Simulation summary

GGA-PBEsol predicts that monoclinic YSc2AlN4 (space group C2) (+0.75% (100) biaxial strain) has a longest Sc bond length in the first coordination shell of 2.341 Å and an out-of-plane strain normal to (100) of -0.352 %. PBE+D3(BJ) gives hexagonal MoVS2Se2 (space group P-6m2) (in the MoReS2Se2 lattice) a net magnetization of 0.12 μB/atom. GGA-PBEsol gives zinc-blende ZnSe (space group F-43m) an a-axis lattice constant of 5.635 Å, a D_calc of 5.358 g/cm³ and a mean nearest-neighbour distance of 2.440 Å. Experimentally, it has a = 5.655 Å (zincblende (B3)) and a density of 5.266 g/cm³. GGA-PBE predicts that rhombohedral ZnZrH6 (space group R-3m) (remark: doubtful: it includes the strain energy of another functional's geometry) has an E_form of -0.01 eV/atom. WC gives calcite-type gallium borate an average volume per atom of 8.7 Å^3/atom. When it is measured, the volume is 8.53 Å³/atom (100 K, diffraction). WC predicts that NiAs-type beryllium telluride (space group P6_3/mmc) has a density of states within about 0.2 eV of the Fermi energy of 0.152 states/eV per atom, a mean Fermi velocity ⟨v_F⟩ of 5.539 10⁵ m/s and a relative energy vs. the sphalerite-type polymorph of 431.4 meV per atom. GGA-PBE predicts that monoclinic Cd4HgZnS6 (space group Cm) (under 4 GPa) has a conduction-band effective mass of 0.11 m₀. PET-OMat-S+D3(BJ) (machine-learned potential) gives Sb2Se3 (space group Pnma) (+2.25% biaxial strain in the (100) plane) an average volume per atom of 27.1 Å^3/atom. Experimentally, unstrained Sb2Se3 (Pnma) has a volume of 27.09 Å³/atom (diffraction). PBE+D3(BJ) gives trigonal Hf3S4Se2 (space group P-3m1) (+1.5% (0001) biaxial strain, out-of-plane dimension fixed) a theoretical band gap E_g of 0.70 eV. MACE-MPA-0 (machine-learned potential) gives monoclinic NbTiO4 (space group P2_1/c) a softest optical mode frequency at q = 0 (negative if unstable) of -63.54 cm⁻¹. PET-OMAD-S+D3(BJ) (machine-learned potential) predicts that PbBi2Te4 (space group I-4m2) (at 3 GPa) has an average volume per atom of 31.4 Å^3/atom. GGA-PBE gives hexagonal LaRe3Si2 (space group P6/mmm) (+3% (0001) biaxial strain) (remark: doubtful: the k-mesh, or the interpolation on it, may be too coarse) a density of states within about 0.2 eV of the Fermi energy of 0.900 states/eV per atom. r2SCAN+D3(BJ) predicts that monoclinic SnZnO2 (space group Pm) (under 16 GPa) has an a-axis lattice constant of 4.510 Å, a b lattice parameter of 3.092 Å, a cell parameter along the c axis of 10.65 Å, a D_calc of 7.287 g/cm³ and a mean nearest-neighbour distance of 2.020 Å. PBE0@PBE gives monoclinic YGa5N6 (space group Cm) a theoretical direct band gap of 3.650 eV. LDA predicts that monoclinic CoNiGeSi (space group P2_1) has a density of states within about 0.2 eV of the Fermi energy of 0.480 states/eV per atom. GGA-PBEsol gives orthorhombic MgCuZn (space group Imma) (-1.6% (001) biaxial strain) a density of states within about 0.2 eV of the Fermi energy of 0.233 states/eV per atom, a strain-induced change in total energy of 4.333 meV per atom and an average of the two in-plane principal stresses (tension taken as positive) of -3.010 GPa. GGA-PBE gives trigonal NaFe2O3 (space group P-3m1) (uniaxial strain ε = +0.75% along [1-100]) (remark: not the ground state) an average strain perpendicular to the loading direction of -0.210 %. LDA gives IrNi3Si4 (space group Pm) a density of states within about 0.2 eV of the Fermi energy of 0.269 states/eV per atom. MACE-MPA-0+D3(BJ) (machine-learned potential) predicts that monoclinic Sn2Ge3SiN8 (space group C2) (+1.2% (001) biaxial strain) has an average volume per atom of 12.5 Å^3/atom. GGA-PBE predicts that zincblende boron phosphide has a Poisson's ratio from the Hill-averaged bulk and shear moduli of 0.117, a calculated Vickers hardness (empirical relation) of 25.02 GPa, a polycrystalline P-wave velocity of 11.36 km/s, an isotropic aggregate V_S of 7.485 km/s and a Debye temperature from elastic constants of 1074 K. As measured, BP (F-43m) has a Poisson's ratio of 0.19, a Knoop hardness of 3600 kgf/mm² and a Debye temperature of 985 K. RPBE predicts that monoclinic Ga2B3N3P2 (space group Cm) (under 15 GPa) has a theoretical band gap E_g of 0.91 eV. GGA-PBE gives orthorhombic Sn2SiGeO8 (space group Immm) (remark: without LO-TO splitting) an ω_max(Γ) of 773 cm⁻¹. GW (G₀W₀@PBE) gives Ba2ZrSnO6 (space group Fm-3m) a theoretical direct band gap of 5.430 eV. When BaZr0.5Sn0.5O3 (alloy, Pm-3m) is measured, the band gap is 4.2 eV (UV-vis diffuse reflectance at room temperature). rSCAN gives monoclinic HfZrN2 (space group C2/m) (50% unlike-species pairs, C2/m ordering) a density of states within about 0.4 eV of the Fermi energy of 0.308 states/eV per atom. WC predicts that rhombohedral PdAuAgPb (space group R-3m) (under 5 GPa) has a density of states within about 0.2 eV of the Fermi energy of 0.328 states/eV per atom. LDA gives tetragonal Pb2SrCaTi4O12 (space group I4/mmm) (remark: doubtful) a conduction-band effective mass of 0.58 m₀. PBE+rVV10L gives orthorhombic RuIr3Si8 (space group Cmmm) a density of states within about 0.4 eV of the Fermi energy of 0.431 states/eV per atom. GGA-PBEsol predicts that VNbO4 (space group Cmmm) has a net magnetization of 0.30 μB/atom. EAM (force field) predicts that tetragonal CoCu2Al3 (space group P4/mmm) (remark: doubtful: it relaxed to a cell whose proportions differ from the given one's by over 8%) has an elastic stiffness constant C11 of 30.80 GPa, an elastic stiffness constant C12 of 80.22 GPa, an elastic stiffness constant C13 of 80.15 GPa, an elastic stiffness constant C33 of 161.2 GPa and an elastic stiffness constant C44 of 41.52 GPa. PET-OMAD-S (machine-learned potential) predicts that TiN (titanium nitride) (uniaxial strain ε = -1% along [110]) has a strain-induced change in total energy of 1.114 meV per atom and a uniaxial stress (+ tensile, − compressive) of -3.833 GPa. LDA predicts that orthorhombic ZrSi2 (zirconium disilicide) (space group Cmcm) (+1% (001) biaxial strain) has a density of states within about 0.2 eV of the Fermi energy of 0.242 states/eV per atom. GGA-PBE gives a free-standing 2D crystal of CoCl2 (cobalt chloride) (remark: without LO-TO splitting) an ω_max(Γ) of 244 cm⁻¹.